Simulation summary

crystal & symmetry & method & result & experimental value \\
\hline
Zr$_2$Ni$_{21}$B$_6$ & Fm-3m & r2SCAN meta-GGA & volume 10.0 Å³ per atom & volume 10.35 Å³/atom (diffraction) \\
CdPa$_4$O$_{10}$ & I4/m & r2SCAN meta-GGA & theoretical band gap 0.00 eV & - \\
Ba4SnSbO & Cmcm & HSE06 hybrid DFT & theoretical band gap 0.00 eV & - \\
RuCs2Cl4F2 & No. 139 & r²SCAN+rVV10 & electron density of states mass 15 m_e; effective density of conduction states at 300 K 1.4e+21 per cm³; distance to the next conduction band of its spin 0.00 eV; hole mass 11 m_e; hole density of states mass 7.9 m_e; effective density of valence states at 300 K 5.6e+20 per cm³ & - \\
Ca$_2$La$_4$As$_3$N$_2$ & I4/mmm & r²SCAN+rVV10 & quadrupole coupling size (La) 126 MHz; highest NQR line (La) 26.7 MHz; field gradient Vzz (N) 1.91 ×10²¹ V/m²; field gradient's asymmetry (N) 0.00; quadrupole coupling size (N) 0.943 MHz; highest NQR line (N) 0.708 MHz & - \\
MgNi6Al8 & R-3 & r2SCAN meta-GGA & nearest neighbours (Ni–Al) 2.42 Å; nearest neighbours (Mg–Ni) 2.49 Å & - \\
Ca2SeI2 & R-3m & r²SCAN+rVV10 & nearest neighbours (Ca–Se) 3.00 Å; nearest neighbours (Ca–I) 3.10 Å & - \\
Np$_2$O$_2$Te & I4/mmm & r2SCAN meta-GGA & distance to the next valence band of its spin 0.00 eV & - \\
La$_2$Ru$_2$In & Immm & r2SCAN meta-GGA & nearest neighbours (Ru–Ru) 2.47 Å; nearest neighbours (Ru–In) 2.84 Å; nearest neighbours (La–Ru) 3.11 Å & - \\
C$_{22}$H$_{24}$O$_8$ & P-1 & r2SCAN meta-GGA & r2SCAN gap without the coupling 3.21 eV & - \\
LaCuAlSi2 & I-4m2 & r2SCAN meta-GGA & permittivity at 633 nm (ε1) -1.8; permittivity at 633 nm (ε2) 19 & - \\
LiRaRhF$_6$ & P312 & r2SCAN meta-GGA & nearest neighbours (Rh–F) 1.99 Å; nearest neighbours (Li–F) 2.06 Å; nearest neighbours (Ra–F) 2.66 Å & - \\
Mn$_2$AuGa & P4/mmm & r2SCAN meta-GGA & elastic constant (C11) 163 GPa; elastic constant (C12) 55.0 GPa; elastic constant (C13) 93.8 GPa; elastic constant (C33) 146 GPa; elastic constant (C44) 73.8 GPa; elastic constant (C66) 47.1 GPa & - \\
TiPt$_4$Zn$_3$ & Pmma & r2SCAN meta-GGA & states at the Fermi level 0.28 per eV per atom & - \\
CePd3Ga8 & R-3m & r2SCAN meta-GGA & nearest neighbours (Pd–Ga) 2.59 Å; nearest neighbours (Ce–Ga) 3.14 Å & - \\
ScPdP & P2$_1$/m & r2SCAN meta-GGA & interband ε2 (0.5 eV) 21; interband ε2 (0.75 eV) 17; interband ε2 (1 eV) 13; interband ε2 (1.25 eV) 15; interband ε2 (1.5 eV) 15; interband ε2 (2 eV) 18 & - \\